First-principles data

RbMgNpTe3 (space group Cmcm) by r²SCAN+rVV10 shifted to the HSE06 gap -> long-wavelength index of refraction 2.44, ε_∞ 5.95, index of refraction at 589 nm 2.80, zero-frequency electronic birefringence Δn(0) 0.278, Δn at 589 nm 0.835, direct absorption onset at α = 1 μm⁻¹ 1.90 eV
BiCu(PO4)2 (space group P21/m) by r²SCAN+U -> DOS at the Fermi level 0.17 per eV per atom
Ca13Nb3Si8O36 (space group P1) by r²SCAN -> shear modulus G 54.0 GPa, Young modulus 138 GPa, Poisson ratio (ν) 0.28, D_calc 3.41 g/cc, K 101 GPa, universal anisotropy 0.13
CaAuSn (space group Pnma) by r²SCAN -> ε_2 at 0.5 eV excluding the intraband (Drude) term 21, ε_2 at 0.75 eV excluding the intraband (Drude) term 18, ε_2 at 1 eV excluding the intraband (Drude) term 24, ε_2 at 1.25 eV excluding the intraband (Drude) term 22, ε_2 at 1.5 eV excluding the intraband (Drude) term 17, ε_2 at 2 eV excluding the intraband (Drude) term 17
Ba2In2Sn (space group C2/m) by r²SCAN -> incompressibility 29 GPa
Zr2VZn (space group P4/mmm) by r²SCAN -> average volume per atom 19.0 A^3/atom
BaCu2GeS4 (space group I-42m) by HSE06 -> calculated E_g^dir 1.94 eV, calculated E_g (with SOC) 1.94 eV [expt.: BaCu2GeS4 (P3121): band gap 2.49 eV (UV-vis diffuse reflectance); BaCu2GeS4 (trigonal): band gap 2.47 eV]
Th3B2C3 (space group P2/m) by r²SCAN -> average interband dielectric loss factor ε″ over the 800–2500 nm band 20